Sc$_3$C$_2$Cl (No. 164) by DFT (r2SCAN) → crystal density 3.58 g/cm3, energy relative to competing phases -62 meV atom⁻¹, cohesive energy of the solid 5.97 eV/atom
AlNbTiB$_6$ (No. 187), spin polarisation off by DFT (r2SCAN) → E$_f$ -0.63 eV/atom
NH$_4$Cu$_2$F$_5$ (No. 9) by DFT (r2SCAN) → maximum magnetic moment on an individual atom 0.75 μB, magnetisation μ$_{0M}$ 0.00 T, ferromagnetic stabilization energy relative to the lowest competing magnetic order -20 meV per magnetic atom
Sr$_2$SbI (No. 166) by hybrid DFT (HSE06) → theoretical energy gap 1.72 eV
PtBa$_3$I$_4$ (No. 164) by hybrid DFT (HSE06) → theoretical E$_g$^dir 3.06 eV
Mn$_2$RbO$_3$ (No. 20) by r2SCAN+U → maximum magnetic moment on an individual atom 3.95 μB, magnetisation μ$_{0M}$ 0.00 T, ferromagnetic stabilization energy relative to the lowest competing magnetic order -48 meV per magnetic atom
Ir$_3$Hf$_5$ (No. 193) by DFT-PBE → mean atomic volume 19.1 Å³/atom
Cs2UO4 (I4/mmm), gap: HSE06, wavelength: 589, thickness: 500 by HSE06 (with PBE's spin-orbit coupling added) → theoretical E$_g$^dir − E$_g$ (with SOC) 0.27 eV
Hg$_3$Tl$_2$S$_4$ (No. 15) by r2SCAN+rVV10 → mean atomic volume 26.0 Å³/atom; vs measured: volume 25.07 Å³/atom (293 K, diffraction)
RbCd3InO5 (P2/m) by DFT (r2SCAN) → modulus of elasticity in shear 48 GPa, Young's modulus of elasticity 127 GPa
CuTaSi$_2$ (No. 129) by DFT (r2SCAN) → total magnetic moment per atom 0.00 μB per atom
Co$_5$LaAs$_3$ (No. 63) by DFT (r2SCAN) → mean atomic volume 14.8 Å³/atom
Nb2SiTe4 (Pbam) by DFT-PBE → E$_f$ -0.50 eV/atom
K2NpF8 (I4/mmm) by DFT (r2SCAN) (remark: the magnetic order is undecided) → maximum magnetic moment on an individual atom 0.94 μB, magnetisation μ$_{0M}$ 0.05 T, ferromagnetic stabilization energy relative to the lowest competing magnetic order 0.0 meV per magnetic atom
manganese tantalate (MnTa$_2$O$_6$) (No. 162) by r2SCAN+U → mean atomic volume 12.1 Å³/atom; vs measured: MnTa2O6 (Pbcn): volume 11.71 Å³/atom (diffraction)
TmSeO$_3$Br (No. 11) by DFT (r2SCAN) → mean atomic volume 20.6 Å³/atom